DFT results

1. scandium aluminate (ScAlO₃) (space group #148), (01-15)-oriented surface: r²SCAN surface energy σ 1.62 J/m²
2. Y₂PPo (space group #141), spin-orbit: if heavy: the bands' velocities (r2SCAN, with PBEsol's spin-orbit correction) ħω_p (r2SCAN, incl. any SOC correction) 3.78 eV
3. antiperovskite BiCa₃N: r2SCAN's bands fitted to HSE06's (with spin-orbit coupling) energy gap Eg of the band structure used, at the HSE06+SOC level 0.63 eV
4. ordered Mg₀.₅Hg₀.₅Te (space group #122): r²SCAN compression modulus 38 GPa
5. ordered Sc₀.₂₅Ga₀.₇₅N (space group #8): r²SCAN formation energy -0.89 eV/atom
6. WFe₂O₆ (space group #136), temperature: 300: Boltzmann equation in r2SCAN+U (remark: without scattering by spins) mean phonon thermal conductivity κph at 300 K calculated using r2SCAN with a Hubbard U correction 7.40 W/(m K), lattice thermal conductivity along the least conductive direction at 300 K (BTE, r2SCAN+U) 6.82 W/(m K), lattice thermal conductivity anisotropy κ_max/κ_min at 300 K (r2SCAN+U, BTE) 1.12
7. SnMgAsP (space group #9), temperature: 300: Boltzmann equation in r2SCAN direction-averaged lattice contribution to the thermal conductivity at 300 K from Boltzmann transport theory at the r2SCAN level 13.96 W/(m K), κ_lat along the lowest-conductivity axis (T = 300 K, r²SCAN) 12.3 W/(m K), ratio of κL in the most conductive direction to that in the least conductive at 300 K (Boltzmann transport, r²SCAN) 1.31, ⟨Γ/ω⟩ (phonon BTE, r2SCAN, 300 K) 0.83 %, coherence fraction κC/(κP + κC) at 300 K from r2SCAN BTE calculations 0.51 %
8. PbZr₂C MAX phase: r²SCAN formation energy -0.79 eV/atom
9. Zn₃Hf₃N (space group #227): r2SCAN, for the best-conducting or the mean polarisation (remark: above a zero of ε1 at 0.50 eV that is too damped to count) energy of the lowest-lying plasmon mode for the most conducting or the mean polarization 15.54 eV
10. X2-scandium oxyorthosilicate: r2SCANh static k value 12.7
11. potassium telluride (K₂Te) (space group #225), (110)-oriented surface: r2SCAN+rVV10 surface energy σ 0.27 J/m²
12. Sc3ZnGa3 (space group Cmcm): r²SCAN minimum over directions of the r2SCAN phonon-limited resistivity ρ at 300 K 45.21 μΩ-cm, resistivity anisotropy ρ_max/ρ_min (r2SCAN) 2.46, resistivity due to phonon scattering at 77 K, calculated with Ziman's formula 12.30 μΩ-cm, r2SCAN relative temperature coefficient of the electron-phonon resistivity, d(ln ρ)/dT, at 300 K 0.358 % per K, r2SCAN Drude scattering time τ at 300 K 8.2 fs, unscreened plasma frequency ωp from the r²SCAN functional 2.88 eV
13. strontium germanate (SrGeO₃) (space group #221): HSE06, on the structure from r2SCAN ε∞ (HSE06) 4.00
14. In₂BeS₄ (space group #121): HSE06 calculated Eg 2.79 eV
15. Pt₇Mn (space group #225): r²SCAN shear modulus μ 72 GPa, Young's modulus E 197 GPa
16. Ga₄CuPt (space group #123): r²SCAN density ρ 8.93 g/cm3, E_compound − E_competing phases -2 meV/atom, cohesive energy 3.85 eV/atom, D(EF) 0.33 per eV per atom
17. Ti₆Sr₂O₁₁N₂ (space group #8): r2SCANh, of the electrons alone, at long wavelengths linear birefringence 0.326, refractive index 2.305
18. CrLa₂O₆ (space group #15): DD-r2SCANH with spin-orbit coupling calculated Eg 3.92 eV; vs expt.: band gap = 2.39 eV (powder, diffuse reflectance absorption edge)
19. cobalt sulfarsenide (CoAsS) (space group #198), (100)-oriented surface, no spin: r2SCAN+rVV10 E_vac − E_VBM 5.30 eV
20. MgZnO2 (space group P3m1): B3LYP, of the electrons alone, at long wavelengths linear birefringence 0.003, refractive index 1.785
21. MgHgSi2P4 (space group I-4): r²SCAN formation energy -0.33 eV/atom
22. MoTa₂Ti (space group #71): r2SCAN+rVV10, for the best-conducting or the mean polarisation (remark: above a zero of ε1 at 2.20 eV that is too damped to count) energy of the lowest-lying plasmon mode for the most conducting or the mean polarization 10.62 eV
23. MnLaN₂ (space group #59): r²SCAN compression modulus 164 GPa
24. dolomite-type Mg₀.₅Cd₀.₅CO₃: HSE06 calculated Eg 5.79 eV
25. Sr₂AsCl (space group #166): r2SCAN+rVV10 formation energy -1.99 eV/atom
26. ScAuS₂ (space group #194): r2SCAN+rVV10 compression modulus 74 GPa
27. Y2NiGe6 (space group Cmce), wavelength: 633, thickness: 10: r2SCAN, from the optical spectrum Drude plasma energy ħω_p 2.35 eV
28. Ti₄AlN₃ MAX phase, double counting: following, bands: r2scan, kelvin: 600, wavelength: 5000: r2SCAN+DMFT at 600 K with no U on the anions, paramagnetic, from the conductivity under 0.5 eV plasma energy from the DMFT conductivity integrated up to 0.5 eV 3.08 eV
29. AlB2-type yttrium diboride: r2SCAN, quasi-harmonic to first order mean linear thermal expansion coefficient at 300 K from r2SCAN 6.7 ppm/°C, mean αL (r²SCAN, 300–1000 K) 8.4 ppm/°C, average Grüneisen parameter at 300 K (r2SCAN) 1.31, r2SCAN thermal pressure coefficient at 300 K 3.26 MPa/K; vs expt.: linear thermal expansion coefficient = 8.5 10⁻⁶/K (along c, 300 to 900 K)
30. V₆CdCu₉K₂O₂₆ (space group #6): r2SCAN+U compression modulus 96 GPa
31. SnIn₂ZnSb₄ (space group #121): Boltzmann equation in r2SCAN+rVV10 coherence fraction κC/(κP + κC) at 300 K from r2SCAN BTE calculations 0.90 %, ratio of κL in the most conductive direction to that in the least conductive at 300 K (Boltzmann transport, r²SCAN) 1.05, smallest eigenvalue of the κL tensor at 300 K (r2SCAN-BTE) 10.71 W/(m K), ⟨Γ/ω⟩ (phonon BTE, r2SCAN, 300 K) 0.93 %, isotropically averaged lattice contribution to the thermal conductivity at 300 K (vdW-corrected r2SCAN) 11.06 W/(m K)
32. Y₅TlSe₄ (space group #87): r2SCAN+rVV10 formation energy -1.76 eV/atom